Simulation summary

compound; case; functional; remark; result; experiment
substitutional F on the O site in amorphous In-Ga-O (In:Ga = 2:1); at an O site originally bonded to Ga at 1.90 Å, In at 2.03 Å, In at 2.18 Å, Fermi level at the conduction band minimum, against ½F2 and ½O2; HISS; "a learned potential made the glass; not checked against measurements; one site in one model; includes a lasting rearrangement of the glass"; ΔEf (charge -1) 0.23 eV; -
the reaction HCO* → CO* + H* on Mo(110); -; r2SCAN+rVV10//rev-vdW-DF2; not checked against measurements; reaction energy for separately adsorbed reactants and products -0.16 eV; -
ZrO₂ with the monoclinic P21/c structure, Gd acceptors on 6.25% of the cation sublattice, O-site vacancies (1.56%) providing charge compensation; clamped to the polar phase's (111) plane at +3% biaxial strain, in its own lowest orientation, one quasi-random Zr30Gd2O63 cell; r2SCAN+rVV10; not checked against measurements; "⟨ε^S⟩, static relative permittivity 21.1; ε⊥ at constant strain (long axis ≈55°, twofold axis ≈55° to the film normal, normal within the obtuse monoclinic angle) 21.1; average high-frequency dielectric constant ε∞ 4.92; ε_min^S (static, smallest principal value) 17.8; intermediate principal low-frequency dielectric constant at constant strain, ionic plus electronic 22.1; largest principal static εr at constant strain 23.5"; -
oxygen-deficient antipolar Pbca HfO₂ with cation fractions of 6.25% La and 3.12% Ce compensated by vacancies at 1.56% of the oxygen positions; stress-free, one quasi-random Hf29La2CeO63 cell; HSE06 on r2SCAN+rVV10 geometries; not checked against measurements; "energy of the highest filled state with respect to the polar Pca2_1 phase's, with the anions as the alignment reference -0.07 eV; conduction-band-minimum shift from the polar Pca21 phase's value, anion-aligned -0.02 eV"; -
Ru(CH₃C(CH)C(CH₂)CH₃)(CO)₃* → Ru(CO)₃* + CH₃C(CH)C(CH₂)CH₃* on Ru(101̄1); -; harmonic transition-state theory on rev-vdW-DF2; "this method missed its lab check on barriers; a ligand is bound by another atom than usual"; log10 of the backward rate constant in site⁻¹ s⁻¹ at 300 °C and unit coverages 7.7; -
vasilite (Pd₁₆S₇); r2SCAN structure; r2SCAN+SOC + Boltzmann transport with a constant relaxation time; the same calculation in r2SCAN missed its lab check on Hall coefficients for a constant mean free path; ordinary Hall coefficient R0 in the weak-field limit at 295 K (negative for electron-like carriers) 15.8 ×10⁻¹⁰ m³/C; -
Nb; -; RPBE; "not checked against measurements; the phonons aren't converged"; "total EPC strength λ 1.35; transport e-ph coupling strength λtr 1.24; ωln (log-averaged phonon frequency) 12.3 meV"; electron–phonon coupling constant = 0.9 (by McMillan's formula, from measured Tc and Debye temperature)
interstitial H in amorphous In-Zn-O with an In/Zn atomic ratio of 1/5; mean over sites, Fermi level at the conduction band minimum, against ½H2; DD-PBE0; "a learned potential made the glass; not checked against measurements"; "ΔEf (charge +1) -0.55 eV; formation energy in charge state -1 (hydride configurations only for charge -1) 0.79 eV"; -